How well do first-principles methods describe α-TeO2 (P41212)?

Bulk modulus. Calculations give 44.26 GPa with GGA-PBEsol, 40 GPa with r²SCAN, 31 GPa with HSE and 34.93 GPa with MACE-MPA-0 (machine-learned potential). Experiment gives 48.7 GPa (single crystal, resonant ultrasound down to 10 K), 46 GPa, 44.4 GPa (paratellurite, powder, isothermal, diamond anvil cell XRD) and 45 GPa (paratellurite, 298 K, adiabatic).